crystal  space group  case  experiment  theory  cell volume per atom [Å³ per atom]
monoclinic Ge2Ru  #12  -  -  PBEsol  15.3
monoclinic AsSbSr3  #14  -  -  r²SCAN+rVV10  35.1
monoclinic Ag2AuBr6  #14  -  -  r2SCAN  30.1
monoclinic AgAsPPr  #11  -  -  r²SCAN+rVV10  21.4
SrLu2S4  Pnma  -  -  r2SCAN  23.8
VMo3Sb4O4F36  P1  -  -  r²SCAN+rVV10  14.0
perovskite-type BCeRh3  -  -  volume 14.56 Å³/atom (diffraction)  r2SCAN  14.9
Y5S7  C2/m  -  -  r2SCAN  22.9
Tb6C3Se2  C2/m  -  -  r2SCAN  21.6
Pt15WSe16  Fmm2  -  -  r2SCAN  21.7
wurtz-stannite Cu2MgS4Si  -  -  volume 18.83 Å³/atom (293 K, diffraction)  HSE06+D3  18.2
orthorhombic Ba2IrNi  #38  -  -  LDA  26.7
Sr4GeN4  C2/c  -  -  r2SCAN  18.2
monoclinic Mg2Pd2Si  #15  -  -  r2SCAN  16.7
hexagonal ErNiP  #194  -  -  r2SCAN  16.3
orthorhombic CaO5Zr2  #63  -  -  r2SCAN  14.8
monoclinic Ba2Nb4O18Zr3  #14  -  -  r2SCAN  13.8
tetragonal Cu2KO4Y  #123  -  -  r2SCAN  13.0
cubic C31Hf8Nb24O  #221  nonmagnetic calculation  -  r2SCAN  11.6
triclinic O17Ti9  #2  -  volume 10.45 Å³/atom (diffraction)  r2SCAN  10.5
tetragonal SnYZr  #139  -  -  PBEsol  25.0
monoclinic Cu2HgS3SeSn  #8  -  -  r²SCAN+rVV10  21.8
Bi11NiF36  C2  -  -  PBEsol  12.9
rhombohedral GeNiO3  #148  -  -  r²SCAN+U+rVV10  9.6
tetragonal BiLaOSe2  #129  -  -  rev-vdW-DF2  25.1
Y3Ni7Ge4  Immm  -  -  r2SCAN  15.2
hexagonal Hf7Ta  #187  nonmagnetic calculation  -  r2SCAN  21.7
orthorhombic Ca2Cu  #62  -  -  r²SCAN+rVV10  30.1
orthorhombic Ca2Ni3  #64  -  -  r2SCAN  17.7
triclinic F40Mg7Sb8Zn  #1  -  -  r2SCAN  13.7
Al2BiSb  I-42d  -  -  r²SCAN+rVV10  30.5
monoclinic Ge3PbS4  #6  -  -  r²SCAN+rVV10  22.1